How well do first-principles methods describe matlockite-type BaClF (P4/nmm)?

C12: calculated: rVV10 28.6 GPa; PBEsol 26.93 GPa; SCAN 29.4 GPa; PBE0 23.2 GPa; HSE06 23.4 GPa; LDA 33.6 GPa; PET-OMat-S (machine-learned potential) 22.66 GPa; r²SCAN 26 GPa; PBE 22.58 GPa; optB86b-vdW 27.7 GPa; SevenNet-l3i5 (machine-learned potential) 19.54 GPa; r2SCANh 25.9 GPa; MS2 26.2 GPa; r2SCAN+rVV10 28.7 GPa | measured: 28.2 GPa (sound velocities)
Bulk modulus: calculated: vdW-DF2 43.1 GPa; r²SCAN 46.7 GPa; vdW-DF3-opt2 48.2 GPa; RPA, on the r2SCAN structure 52.1 GPa; LDA 56 GPa; HSE06 43.3 GPa; PBE 40.87 GPa; PBEsol 47.76 GPa; r2SCAN+rVV10 50 GPa; PBE0 43.4 GPa; AFQMC on the volume (with the RPA's size correction and r2SCAN+rVV10's curve) 51 GPa; AM05 42.7 GPa; MS2 45.7 GPa; HSE06+D3 48.6 GPa | measured: 44 GPa (single crystal, 298 K, ultrasonic pulse echo and Brillouin scattering); 45 GPa (powder, high-pressure X-ray diffraction); 62 GPa
C13: calculated: PET-OMat-S (machine-learned potential) 31.13 GPa; LDA 45.8 GPa; revPBE 27.1 GPa; AM05 33.8 GPa; PBE0 34.4 GPa; vdW-DF3-opt2 38.3 GPa; r²SCAN 37.1 GPa; LAK 41.2 GPa; HSE06 34.3 GPa; PBE 32.3 GPa; MS2 36.6 GPa; r2SCAN+D4 38.2 GPa; rev-vdW-DF2 36.9 GPa; PBEsol 38.39 GPa | measured: 31.9 GPa (sound velocities)